DFT results

MoCoSi (P-62m), -1.5% uniaxial strain along [11-20] by GGA-PBE → cell volume per atom 12.6 Å3/atom
VPtSi (F-43m) by GGA-PBE → cell volume per atom 16.5 Å3/atom
α-quartz germanium dioxide (P3_221, trigonal) by GGA-PBE → cell volume per atom 14.4 Å3/atom [measured: volume 13.53 Å³/atom (diffraction)]
ilmenite-type MnNiO3 (R-3) by MACE-MPA-0+D3(BJ) (machine-learned potential) → cell volume per atom 9.9 Å3/atom
damiaoite (In2Pt) by r2SCAN meta-GGA → cell volume per atom 22.0 Å3/atom [measured: volume 21.48 Å³/atom (diffraction)]
AlFeMo (I4mm, tetragonal) by GGA-PBEsol → cell volume per atom 12.9 Å3/atom
MgHgS2 (P3m1, trigonal) by GGA-PBE → cell volume per atom 25.0 Å3/atom
SiGe (Ama2, orthorhombic), ε_[010] = -2%, uniaxial by Tersoff (force field) → cell volume per atom 21.1 Å3/atom
TiMoN2 (P3m1) by PET-MAD-S 1.6 (machine-learned potential) → cell volume per atom 9.9 Å3/atom
O3-type sodium chromium disulfide by PW91 → cell volume per atom 18.1 Å3/atom [measured: volume 17.77 Å³/atom (300 K, diffraction)]
BN (F-43m) by r2SCAN meta-GGA → cell volume per atom 5.9 Å3/atom [measured: volume 5.91 Å³/atom (diffraction)]
Nb3TaP4 (C2, monoclinic), -3% (001) biaxial strain by r2SCAN+D3(BJ)-ATM → cell volume per atom 15.0 Å3/atom
Al2Ga3AsSb4 (Imm2, orthorhombic) by GGA-PBEsol → cell volume per atom 27.7 Å3/atom
dinickel silicide (Fm-3m, cubic) by GGA-PBE → cell volume per atom 12.5 Å3/atom [measured: Ni2Si (P63/mmc): volume 10.51 Å³/atom (diffraction)]
NbNO (I4_1md, tetragonal), at 4 gigapascals by PET-OMAD-S (machine-learned potential) → cell volume per atom 12.7 Å3/atom [measured: NbNO (P21/c) at ambient pressure: volume 10.65 Å³/atom (diffraction)]
Pd5PtFeMn (Pmmm, orthorhombic) by GGA-PBEsol → cell volume per atom 14.2 Å3/atom
GaAl2YN4 (I4/mmm, tetragonal) by PET-OMAD-S (machine-learned potential) → cell volume per atom 10.5 Å3/atom
zinc-blende gallium antimonide by GGA-PBEsol → cell volume per atom 29.4 Å3/atom
Sn2Pd3Ni3 (Pmm2, orthorhombic) by GGA-PBEsol → cell volume per atom 14.2 Å3/atom
Nb6HfN7 (R-3m, rhombohedral) by GGA-PBEsol → cell volume per atom 10.6 Å3/atom
CoWGe (P-62m, hexagonal) by SevenNet-0 (machine-learned potential) → cell volume per atom 13.5 Å3/atom
SnPbSe2 (R-3m, rhombohedral) by CHGNet 0.3.0 (machine-learned potential) → cell volume per atom 28.9 Å3/atom
CaHBO3 (P21/c), -2% biaxial strain in the (001) plane by MACE-MPA-0 (machine-learned potential) → cell volume per atom 10.8 Å3/atom [measured: unstrained CaHBO3 (P21/c): volume 10.61 Å³/atom (diffraction)]
Sn3GeSe4 (Imma, orthorhombic) by GGA-PBEsol → cell volume per atom 25.2 Å3/atom
layered MnLi2O3 (C2/m, monoclinic), at 3 gigapascals by DFT-LDA → cell volume per atom 7.6 Å3/atom [measured: MnLi2O3 (C2/m) at ambient pressure: volume 8.32 Å³/atom (diffraction)]
double perovskite cesium sodium indium chloride, +0.8% (001) biaxial strain by GGA-PBEsol → cell volume per atom 29.2 Å3/atom
TiZrBa2O6 (P4/mmm, tetragonal), +2% (110) biaxial strain by PET-MAD-S 1.6 (machine-learned potential) → cell volume per atom 14.2 Å3/atom
Pd2Pt2Si3Ge (Pm, monoclinic) by GGA-PBE → cell volume per atom 15.6 Å3/atom
NiMg2 (P6_222, hexagonal), at 20 gigapascals by EAM (force field) (remark: doubtful: it relaxed to a cell whose proportions differ from the given one's by over 8%) → cell volume per atom 15.9 Å3/atom
wurtzite GaN (P63mc), at 6 GPa by Stillinger-Weber (force field) → cell volume per atom 11.2 Å3/atom [measured: GaN (P63mc) at ambient pressure: volume 11.52 Å³/atom (diffraction)]
rhodium aluminide (P3m1, trigonal) by MACE-MPA-0 (machine-learned potential) → cell volume per atom 14.6 Å3/atom
InAlS3 (P63/mmc), -0.5% uniaxial strain along [11-20] by GGA-PBEsol → cell volume per atom 20.4 Å3/atom